DFT results

With vdW-DF-cx, we obtain for trigonal Ac2BiI2 (P-3m1) a net spin moment of 0.00 Bohr magnetons per atom.
Calculations on TiN-gated 1.8 nm HfO2 on 0.7 nm SiO2 IL (Ti ×1 in cap plane, N ×1 in O plane) with LDA yield a threshold voltage (Vt) of -0.0322 V, a log10 of the gate leakage current density of -2.47 A/cm², a channel charge per unit area of 11.7 10¹²/cm², a metal gate EWF of 4.17 eV and a work of separation of 5.83 J/m2.
Calculations on cubic boron nitride with HSE06+D3 yield an enthalpy of formation of -1.38 eV per atom. Experimentally, BN (F-43m) has a formation enthalpy of -266.9 kJ/mol, or -1.383 eV/atom (powder, 298.15 K, fluorine bomb calorimetry).
Calculations on rhombohedral magnesium thioaluminate (R3m) with DFT-r2SCAN yield a net spin moment of 0.00 Bohr magnetons per atom.